[DFT (PBEsol)] spinel Ga2O4Zn (space group No. 227), -1% [111] uniaxial strain (remark: without LO-TO splitting): highest optical phonon frequency at Γ = 687 cm-1 [measured: unstrained Ga2O4Zn (Fd-3m): highest zone-centre phonon 706 cm⁻¹ (powder, Raman)]
[PBEsol+D3] BaSnF6 (space group Fm-3m), -1.6% biaxial strain in the (001) plane (remark: without LO-TO splitting): highest optical phonon frequency at Γ = 599 cm-1
[PET-OMAD-S (machine-learned potential)] CaScAu2Ga2 (space group P-3m1), at 4 GPa (remark: without LO-TO splitting): highest optical phonon frequency at Γ = 239 cm-1
[DFT (r2SCAN)] orthorhombic OTi2Zr (space group No. 65) (remark: without LO-TO splitting): highest optical phonon frequency at Γ = 531 cm-1
[EAM (force field)] cubic AgPd3 (space group No. 221), -2.25% biaxial (001) strain at constant perpendicular cell length (remark: without LO-TO splitting): highest optical phonon frequency at Γ = 229 cm-1
[DFT (PBEsol)] trigonal Pd2Sn3 (space group No. 164) (remark: without LO-TO splitting): highest optical phonon frequency at Γ = 143 cm-1
[rVV10] rhombohedral GaHgSSe (space group No. 160) (remark: without LO-TO splitting): highest optical phonon frequency at Γ = 277 cm-1
[PET-OMat-S (machine-learned potential)] tetragonal Al3CuFe2 (space group No. 123), -1.5% [110] uniaxial strain (remark: without LO-TO splitting): highest optical phonon frequency at Γ = 348 cm-1
[DFT (LDA)] CsAgSe (space group P63/mmc) (remark: without LO-TO splitting): highest optical phonon frequency at Γ = 175 cm-1
[DFT (PBEsol)] trigonal MgNi2P2Y (space group No. 164) (remark: without LO-TO splitting): highest optical phonon frequency at Γ = 378 cm-1
[HSE06+D3] monoclinic GeMgO3 (space group No. 11) (remark: without LO-TO splitting): highest optical phonon frequency at Γ = 888 cm-1 [measured: GeMgO3 (R-3): highest zone-centre phonon 719 cm⁻¹ (powder, 293 K, Raman spectroscopy)]
[DFT (r2SCAN)] tetragonal Au2Cu3 (space group No. 139), at 6 GPa (remark: without LO-TO splitting): highest optical phonon frequency at Γ = 221 cm-1